First-principles data

Calculations on SbScSe2Te [R3m, #160] with PET-OMAD-S+D3(BJ) (machine-learned potential) yield an elastic constant C44 of 46.52 GPa and a VRH Poisson's ratio of 0.243. As measured, NaNO3 (nitratine, R-3c) has a refractive index of 1.5 (at 589 nm, mean refractive index). As measured, NaNO3 (nitratite, R-3c) has a size of the birefringence of 0.248 (at 589 nm). Calculations on sodium nitrate (NaNO3) [R3m, #160] with PBE+D3(BJ) yield an average high-frequency dielectric constant of 2.275, a zero-frequency electronic refractive index (directional average) of 1.508 and a signed birefringence (nε − nω) of -0.241. In experiments on Cu (Fm-3m), the volume is 11.81 Å³/atom (diffraction). With r²SCAN, we obtain for Cu [Fm-3m] a mean atomic volume of 11.5 Å³/atom. With PET-OMat-S (machine-learned potential), we obtain for Hg3SeTe2 [P-3m1, #164] an E_f of 0.00 eV atom⁻¹. With MACE-MPA-0 (machine-learned potential), we obtain for SnGeSeTe [R3m, #160] a mean atomic volume of 28.6 Å³/atom. With LDA, we obtain for ordered CdS0.5Se0.5 [P3m1, #156] a lowest optical phonon frequency at Γ (imaginary shown as negative) of 36.49 cm^-1. With r²SCAN, we obtain for RuGe [F-43m] an E_f of 0.46 eV atom⁻¹. Calculations on CoNiPbS4 [Cm, #8] with r²SCAN (remark: doubtful: it includes the strain energy of another functional's geometry) yield an E_f of -0.29 eV atom⁻¹. Calculations on Pb2ZrSnO6 [Pmm2, #25] with PBEsol yield an E_f of -2.04 eV atom⁻¹. Calculations on cubic perovskite AgMgF3 [Pm-3m] (on the lattice of NaMgF3) with SevenNet-l3i5 (machine-learned potential) yield a bulk modulus B of 86 GPa. With PET-MAD-S 1.6 (machine-learned potential), we obtain for ordered Ge0.75Si0.25 [Cm, #8] (under biaxial strain of +3% in the (001) plane) a strain energy of 15.54 meV/atom and an average of the two in-plane principal stresses (tension taken as positive) of 3.661 GPa. With optB88-vdW, we obtain for Ge3Hf3N8 [Pm, #6] (remark: doubtful) a hole effective mass (harmonic mean over directions) of 1.580 m₀. With PBE+D3, we obtain for ZnGeNAs [P3m1] (at 5 GPa) a N(E) within ~0.2 eV of EF of 0.491 states/eV per atom. Experimentally, AlAs (F-43m) has a band gap of 2.16 eV (approximate). With GW (G0W0 from PBE), we obtain for WZ aluminum arsenide a theoretical Eg of 2.39 eV. With r²SCAN, we obtain for Ru4Pt2NiAl7 [P4mm, #99] (uniaxial strain ε = -1.6% along [110]) a mean atomic volume of 13.2 Å³/atom. When BaRuO3 (Pm-3m) is measured, the saturation moment per atom is 0.16 μB (3C cubic perovskite). With LDA, we obtain for cubic perovskite BaRuO3 [Pm-3m] (remark: doubtful) a net spin moment of 0.19 μB/atom. With LDA, we obtain for GaBNP [P-6m2, #187] (under biaxial strain of -0.5% in the (0001) plane) an effective mass of electrons of 0.19 m₀. With PBEsol, we obtain for Zn3Al2SnO8 [Cm, #8] an effective mass of electrons of 0.27 m₀. With HSE06, we obtain for a 2D sheet of WSeTe an E_vac − E_CBM of 3.51 eV. Calculations on Mg2ZnO3 [Immm] (-2.4% biaxial strain in the (010) plane) with PET-OMAD-S (machine-learned potential) yield a strain energy of 11.60 meV/atom and an average of the two in-plane principal stresses (tension taken as positive) of -8.566 GPa. Calculations on Pb2TiRuO6 [I4/m, #87] with SevenNet-0 (machine-learned potential) yield an E_f of -1.65 eV atom⁻¹. Calculations on TiCoSi [Pnma, #62] with PBEsol yield a N(E) within ~0.4 eV of EF of 0.767 states/eV per atom. Experimentally, EuTiO3 (Pm-3m) has a volume of 11.91 Å³/atom (diffraction). With PBEsol, we obtain for europium titanate (EuTiO3) [I4/mcm, #140] a mean atomic volume of 11.6 Å³/atom. With r²SCAN, we obtain for Rb4CdAsP [R3m, #160] (at the lattice parameters of K4CdAsP) (remark: without LO-TO splitting) a highest phonon wavenumber at q = 0 (without LO–TO splitting) of 353 cm^-1. With MACE-MPA-0 (machine-learned potential), we obtain for Pb2HfGeSi2N8 [Cm, #8] a lowest optical phonon frequency at Γ (imaginary shown as negative) of -146.8 cm^-1. Calculations on BeSeO4 [I-4] (on the lattice of BeSO4) with MACE-MPA-0 (machine-learned potential) yield a lowest optical phonon frequency at Γ (imaginary shown as negative) of 197.4 cm^-1. Calculations on TiTa2Nb2N5 [C2/m, #12] (under biaxial strain of +3% in the (010) plane) with r²SCAN+SOC yield a N(E) within ~0.2 eV of EF of 0.348 states/eV per atom. In experiments on AuZn (Pm-3m), the C44 is 66.6 GPa (single crystal, 0 K, resonant ultrasound spectroscopy). Calculations on B2 AuZn [Pm-3m] with PBEsol yield an elastic constant C44 of 57.85 GPa and a VRH Poisson's ratio of 0.420. Calculations on In3GaN3As [Amm2, #38] with GFN1-xTB (tight binding) yield a modulus of rigidity (Hill average) of 24.51 GPa, a Hill-averaged Young's modulus of 66.11 GPa, a VRH Poisson's ratio of 0.349, an empirically estimated Vickers hardness of 3.701 GPa, a longitudinal wave velocity of the polycrystalline aggregate of 4.164 km/s and a transverse acoustic velocity vT in polycrystalline form of 2.006 km/s. With PBE, we obtain for cubic perovskite cesium cadmium fluoride [Pm-3m, #221] (+2.4% shear deformation between [001] and [110]) a mean distance to the closest neighbouring atom of 2.463 Å, a shortest F–X distance (X in the first shell) of 2.279 Å and a maximum distance from F to its first-shell neighbors of 2.280 Å. Calculations on Zr2RuN3 [P-3m1, #164] with PBE yield a theoretical Eg of 0.00 eV. When unstrained BiFeO3 (perovskite, R3c) is measured, the ordered moment is 3.7 μB (for Fe, neutron diffraction). Calculations on rhombohedral bismuth ferrite [R3c, #161] (under biaxial strain of +2.4% in the (0001) plane) with PBE+U yield a largest local magnetic moment (spin contribution) of 4.109 μ_B.